DFT results

According to r2SCAN-L, ZrTaV2Ge2 (space group P4mm) has a V/N of 16.0 Å3/atom.

According to PET-OMat-S (machine-learned potential), GeSiC (space group P3m1) (at 9 GPa) has a V/N of 13.2 Å3/atom.

According to r²SCAN, Ti6AlIn2N3 (space group C2/m) has a V/N of 13.9 Å3/atom.

According to HSE06, Na2InGaS4 (space group I-4) has a V/N of 25.0 Å3/atom.

According to r²SCAN, CsRbGeBr4 (space group I4mm) (-1% biaxial strain in the (110) plane) has a V/N of 37.5 Å3/atom.

At the PBEsol+D3(BJ) level, silver aluminum diselenide (AgAlSe2) (space group P42/m) (remark: doubtful: it relaxed to a cell whose proportions differ from the given one's by over 8%) shows a V/N of 25.1 Å3/atom. In the lab, AgAlSe2 (I-42d) shows a volume of 23.83 Å³/atom (diffraction).

According to r2SCAN+D3(BJ)-ATM, SrCu3S4 (space group Cmmm) has a V/N of 21.4 Å3/atom.

At the r2SCAN+D3(BJ)+SOC level, BiSeBr (space group P63mc) (+2.25% biaxial strain in the (0001) plane) shows a V/N of 32.4 Å3/atom.

At the r²SCAN level, Cs3Cl2I (space group P-3m1) shows a V/N of 47.8 Å3/atom.

According to PET-MAD-S 1.6 (machine-learned potential), Sn2PbSSeTe (space group I4mm) has a V/N of 29.1 Å3/atom.

According to r²SCAN, CaPbSSe (space group R3m) has a V/N of 26.5 Å3/atom.

According to PBEsol, Fe2CoIr6 (space group P-31m) (+1.5% biaxial strain in the (0001) plane) has a V/N of 13.4 Å3/atom.

According to PET-MAD-S 1.6 (machine-learned potential), strontium dioxide (SrO2) (space group Cmcm) (+2.25% uniaxial strain along [001]) (remark: doubtful: it relaxed to a cell whose proportions differ from the given one's by over 8%) has a V/N of 17.4 Å3/atom. As measured, unstrained SrO2 (I4/mmm) has a volume of 13.76 Å³/atom (diffraction).

According to LDA, Sn2Si3C4Ge (space group R3m) has a V/N of 13.9 Å3/atom.

At the MACE-MPA-0 (machine-learned potential) level, Sn3PtS7Te (space group R3m) shows a V/N of 24.8 Å3/atom.

According to PBEsol, HfPdPb (space group F-43m) has a V/N of 21.5 Å3/atom.